Computed values

LaCuAu2Si in I4mm by DFT (r2SCAN) => V/N 19.6 A^3/atom
FeAlNbO6 in P1 by r2SCAN+U => V/N 11.0 A^3/atom
ordered Ta0.2Nb0.8B in Cmcm by DFT (PBE) => V/N 11.4 A^3/atom
Ta9Si4B in Fmmm by DFT (r2SCAN) => V/N 15.4 A^3/atom
rock-salt RbBr in Fm-3m by DFT (r2SCAN) => V/N 41.5 A^3/atom [measured: volume 40.65 Å³/atom (diffraction)]
MnHfN2 in I41/amd by r2SCAN+rVV10 => V/N 11.2 A^3/atom
NiVS2 in P2/c by DFT (r2SCAN) => V/N 14.8 A^3/atom
GdHfTeI5 in P1 by DFT (r2SCAN) => V/N 42.8 A^3/atom